| Formula | Space group | System | Method | Result | measured |
|---|---|---|---|---|---|
| CuGaSe2 | R-3m, No. 166 | - | PBEsol | elastic constant C11 77.09 GPa; elastic constant C12 31.19 GPa; elastic constant C13 38.94 GPa; elastic constant C33 235.0 GPa; elastic constant C44 1.56 GPa | - |
| ordered Al0.5In0.5N | R-3m, No. 166 | - | PBEsol | crystallographic density D_x 6.763 g/cm^3; mean nearest-neighbor separation 2.155 angstrom; cell length a 3.075 angstrom; lattice parameter c 30.55 angstrom; mean Al-site bond distance (CN = 6) 2.103 angstrom | - |
| BaAlGeH | P3m1 | - | MS2 | volume 21 Å³/atom | volume = 21.32 Å³/atom (300 K, diffraction) |
| BeZn2S3 | P3m1, No. 156 | - | PBEsol | Debye temperature from elastic constants 419.7 K | - |
| Ga2AlAs3 | I-4m2, No. 119 | uniaxial [100] strain of +2.25% | revPBE+D3(BJ) | average electron effective mass 0.05 m_e | - |
| TiRuCN | P4/mmm, No. 123 | - | PBEsol | D(E) averaged from about 0.2 eV below to about 0.2 eV above E_F 0.850 states/eV per atom; Fermi velocity averaged over the Fermi surface 3.372 10⁵ m/s; spin polarisation near the Fermi level -5.62 %; Voigt–Reuss–Hill shear modulus 112.3 GPa; E_Hill 299.9 GPa; elastic constant C11 359.1 GPa | - |
| zinc-blende ZnS | F-43m, No. 216 | - | PBEsol | volume 19 Å³/atom | volume = 19.84 Å³/atom (diffraction) |
| Mg2Si | Fm-3m | +3% uniaxial strain along [111] | PBEsol on HSE06 bands with spin–orbit coupling | one-third of the trace of the electron mobility tensor at 300 K 402.8 cm²/(V s); μ_e along the stress axis at 300 K 593.5 cm²/(V s); mean electron mobility transverse to the applied stress at 300 K 307.5 cm²/(V s); 300 K hole mobility μ_p, avg. over crystal directions 187.5 cm²/(V s); longitudinal hole mobility μ_h (along the stress, T = 300 K) 64.24 cm²/(V s); mean transverse hole mobility μ_h (⊥ loading axis, T = 300 K) 249.1 cm²/(V s) | unstrained Mg2Si (Fm-3m): electron mobility = 405 cm²/(V s) (300 K); unstrained Mg2Si (antifluorite, Fm-3m): hole mobility = 70 cm²/(V s) (298 K) |
| MgO | Fm-3m | at 12 GPa | PBEsol | computed direct gap E_g,dir 5.344 eV | MgO (Fm-3m) at ambient pressure: band gap = 7.8 eV |
| ordered Sn0.5Ge0.25Si0.25 | P-4m2, No. 115 | (001)-plane biaxial strain: +2.4% | LDA | volume 27 Å³/atom | - |
| NaZnP | P4/nmm, No. 129 | - | LDA | computed direct gap E_g,dir 0.810 eV | - |
| half-Heusler NbCoSb | - | - | revTPSS | volume 17 Å³/atom | - |